DFT results

## tetragonal CuAlBr$_4$ (P$\bar{4}$2c)
hybrid DFT (HSE06) results
theoretical smallest direct gap: 4.11 eV
theoretical electronic band gap E$_g$ with SOC included: 3.98 eV
lab value: optical gap = 4.39 eV (powder, diffuse reflectance onset)

## tetragonal Mg$_5$Zn$_3$O$_8$ (P4/mmm), ion: H, by: interstitial, directions: 3
r²SCAN (on a learned potential's structures, which DFT didn't relax again where its forces were small, with any size correction from that potential's own relaxations) results
3D migration barrier of interstitial H: 0.56 eV

## trigonal MgCr$_2$N$_3$ (P$\bar{3}$m1)
DFT (r2SCAN) results
volume per atom: 9.0 Å3/atom

## rhombohedral B$_2$AsPS$_6$ (R3)
hybrid DFT (HSE06) results
theoretical smallest direct gap: 3.55 eV
theoretical electronic band gap E$_g$ with SOC included: 3.18 eV

## monoclinic Mg(BF$_4$)$_2$ (C2/m), (001) facet
r²SCAN+rVV10 results
surface energy: 0.18 J/m²

## rhombohedral Ta$_6$Au$_2$C$_3$ (R$\bar{3}$m)
DFT (r2SCAN) results
volume per atom: 14.5 Å3/atom

## orthorhombic LaTiN$_2$ (Pmmn), (001) facet, slab: large
DFT (r2SCAN) results
E$_{ads}$(H) from r2SCAN: -0.80 eV
E$_{ads}$(S) from r2SCAN: -2.94 eV
r2SCAN adsorption energy of H relative to that of S: 2.14 eV

## monoclinic Ba$_2$HfS$_5$ (P2)
DFT (r2SCAN) results
weighted surface energy of the Wulff shape: 0.21 J/m²
dominant facet family's share of the equilibrium crystal shape (ECS) area: 71 %
flatness of the equilibrium crystal habit: 3.98

## hexagonal Si$_3$TeO$_9$ (P6$_3$/m), (10$\bar{1}$0) facet
DFT (r2SCAN) results
IP: 7.22 eV

## monoclinic CeSn$_3$O$_8$ (P2/c)
DFT (r2SCAN) results
magnetic moment per atom: 0.00 μ_B/atom

## MnHfN2 (Pna21)
hybrid DFT (HSE06) results
volume per atom: 14.0 Å3/atom

## Ba2GdTaO6 (I4/m)
DFT (r2SCAN) results
remark: the magnetic order is undecided
magnetic moment per atom: 0.70 μ_B/atom

## monoclinic CoAl$_3$ (C2/m), (20$\bar{1}$) facet, no spin
DFT (r2SCAN) results
workfunction: 4.17 eV

## triclinic HgMn$_3$O$_7$ (P$\bar{1}$)
r²SCAN+U results
remark: the magnetic order is undecided
magnetic moment per atom: 0.82 μ_B/atom

## trigonal Ge$_6$AsN$_7$ (P31c), (10$\bar{1}$0) facet
DFT (r2SCAN) results
E$_{vac}$ − E$_{VBM}$ (semilocal DFT): 5.41 eV
χ (semilocal DFT): 3.42 eV

## monoclinic Mg$_4$MnTaN$_6$ (C2)
DFT (r2SCAN) results
E$_f$: -0.99 eV per atom

## orthorhombic Pd$_{16}$In$_8$Ga$_8$H (Amm2), no spin
DFT (r2SCAN) results
volume per atom: 16.7 Å3/atom

## tetragonal Sc$_2$Mo$_3$O$_{12}$ (P$\bar{4}$2$_1$m)
PBE0 results
electronic band gap at the PBE0 level: 5.40 eV

## rhombohedral Sr$_3$CaHfO$_6$ (R$\bar{3}$c)
DFT (r2SCAN) results
volumetric mass density: 5.75 g cm⁻³
cohesive energy per atom: 6.09 eV per atom

## orthorhombic BaHoCuS$_3$ (Cmcm)
hybrid DFT (HSE06) results
remark: 4f moments left out
magnetic moment per atom: 0.00 μ_B/atom

## InNdNi4 (F-43m, No. 216)
DFT (r2SCAN) results
K$_0$: 138 GPa

## tetragonal K$_2$Ba$_2$Te$_3$ (P4/nmm)
r²SCAN+rVV10 results
modulus of elasticity in shear: 14 GPa
E: 35 GPa

## triclinic SrLa$_3$Cr$_2$Ru$_2$O$_{12}$ (P1)
r²SCANh results
theoretical energy band gap: 0.78 eV

## orthorhombic IrSiTe (Fdd2), (331) facet
r²SCAN+rVV10 results
remark: may be polar
surface energy: 1.50 J/m²